- ScNbC2 (space group R-3m): LDA (VWN) density of states at the Fermi energy 0.158 states/eV per atom, Fermi-surface average of v_F 5.436 10⁵ m/s
- anatase titania (space group I4₁/amd), at 12 GPa: WC calculated band gap E_g 1.99 eV [experimental value: TiO2 (anatase, I41/amd) at ambient pressure: band gap 3.3 eV]
- Pd2AuIn (space group Fm-3m): LAK calculated band gap E_g 0.00 eV
- WSeTe (space group P-6m2), ε_biax = +0.75% in the (0001) plane: MACE-MPA-0+D3(BJ) (machine-learned potential) V/N 22.6 Å³/atom
- RuBiFe₂O₆ (space group R3): PET-OMat-S (machine-learned potential) bulk modulus 149 GPa
- MoCo₂ (space group Fd-3m): r2SCAN+rVV10 (remark: doubtful) V/N 12.2 Å³/atom
- ordered W₀.₅Mo₀.₅S₀.₅Se₁.₅ (space group Cm): optB88-vdW (remark: doubtful) electron effective mass m* 0.54 m_e
- ordered Sn₀.₅Ge₀.₅O₂ (space group Pnc2), ε_biax = +1.5% in the (001) plane: r2SCAN (remark: doubtful) direction-averaged hole mass m_h (harmonic mean) 1.930 m_e
- dicopper antimonide (Cu₂Sb) (space group P4/nmm): rVV10 V/N 17.2 Å³/atom [experimental value: volume 16.28 Å³/atom (diffraction)]
- PbSnS2, sheet, -0.75% biaxial strain in its plane: HSE06@PBE (remark: doubtful) electron affinity χ 3.14 eV
- ordered W₀.₅Mo₀.₅O₃ (space group Pmm2), ε_biax = -2.4% in the (001) plane: PBE (remark: doubtful) strain energy 19.79 meV per atom
- rutile stannic oxide (space group P4₂/mnm), uniaxial [100] strain of +1.5%, laterally clamped: PBE lowest optical phonon frequency at Γ (imaginary shown as negative) 112.3 cm^-1
- ordered In₀.₅Al₀.₅N (space group Cm), uniaxial [010] strain of -2.25%, laterally clamped: PET-OMat-S (machine-learned potential) strain energy 5.684 meV per atom, applied uniaxial stress (σ > 0 for tension) -6.282 GPa
- h-boron nitride, at 1.5 GPa: PBE electron effective mass m* 0.47 m_e
- YBiV₂O₈ (space group I-4m2): PBE+U net magnetization 0.00 μ_B/atom
- ZnCd5Te6 (space group P31m), +2% biaxial strain in the (0001) plane: PBEsol strain energy 6.088 meV per atom, ⟨σ_∥⟩ (tension positive) 1.457 GPa
- hexagonal cesium magnesium trichloride (space group P6₃/mmc), +0.75% [0001] uniaxial strain: PBE direction-averaged hole mass m_h (harmonic mean) 2.364 m_e, strain energy 0.179 meV per atom, applied uniaxial stress (σ > 0 for tension) 0.355 GPa
- CaBiS₂F (space group P4/nmm): PBE+D3(BJ) formation energy from the elements -1.89 eV/atom
- rock-salt tin arsenide: PET-MAD-S 1.6 (machine-learned potential) polycrystalline P-wave velocity 4.170 km s⁻¹, transverse wave speed c_T in a polycrystalline solid 2.317 km s⁻¹, θ_D from elastic constants 266.7 K [experimental value: Debye temperature 235 K (calorimetric)]
- Cu₃BrI₂ (space group Cc): HSEsol calculated band gap E_g 2.30 eV
- ZrNbSi₄ (space group Amm2): SevenNet-0 (machine-learned potential) bulk modulus 147 GPa
- ordered AlP₀.₅As₀.₅ (space group R3m): GW (G0W0 from PBE) calculated band gap E_g 2.03 eV
- LiGaZr₂O₆ (space group P4/mmm): SevenNet-0 (machine-learned potential) formation energy from the elements -2.11 eV/atom
- AuZn (space group P63/mmc): rSCAN N(E) within ~0.2 eV of E_F 0.240 states/eV per atom